DFT results

TM run on SiW2AlC2 (P63/mmc) finished: volume = 11.3 Å³/atom
DFT-PBEsol run on In2GaBN4 (R3m) finished: volume = 12.0 Å³/atom
DFT (LDA) run on Pb3Hg2S4Se (I-4m2) finished: volume = 30.5 Å³/atom
hybrid DFT (HSE06) run on Pt3Pd4 (R3) finished: volume = 14.9 Å³/atom
AM05 run on Sn3Si4Ge7 (R3m), R3m site ordering, fraction of unlike pairs = 43% finished: volume = 24.8 Å³/atom
DFT-PBEsol run on AgCuGa2Te3Se (Pc) finished: volume = 27.0 Å³/atom
r2SCAN+D4 run on C14H8ClNO2 (P212121), under an applied pressure of 1.5 GPa finished: volume = 9.5 Å³/atom; vs measured: C14H8ClNO2 (P212121) at ambient pressure: volume 10.99 Å³/atom (294 K, diffraction)
DFT-PBEsol run on Cu3Al2Sn (Amm2) finished: volume = 14.7 Å³/atom